Cl1 Fe1 O1 (Pca2<sub>1</sub>)
functional: r²SCAN+U
volume: 21 Å³/atom
experiment: Cl1 Fe1 O1 (Pmmn): volume = 16.47 Å³/atom (diffraction)

Al1 Ru3 Sb4 (Pmn2<sub>1</sub>)
functional: r²SCAN+rVV10
volume: 19 Å³/atom